Mn2Al2Ge in P-3m1 by DFT-PBEsol → mean atomic volume 14 A^3/atom
KRhSe2 in R-3m by MACE-MPA-0 (machine-learned potential) → mean atomic volume 24 A^3/atom
AgAuSn4Bi6 in P1 by r²SCAN+rVV10 → mean atomic volume 37 A^3/atom
CsCuS in Cmcm by MS-PBEl → mean atomic volume 40 A^3/atom
In2Ga2AlN5 in I-4m2 by DFT-r2SCAN → mean atomic volume 13 A^3/atom
CoMo in Pm-3m by HSE12s (remark: not the ground state) → mean atomic volume 14 A^3/atom
In in I4/mmm, +3% biaxial strain parallel to (100) by DFT-PBEsol → mean atomic volume 27 A^3/atom; vs expt.: unstrained In (I4/mmm): volume 26.02 Å³/atom (diffraction)
MgSc2GeO6 in P-3m1, +1.6% biaxial strain parallel to (0001) by rigid-ion Morse (force field) → mean atomic volume 12 A^3/atom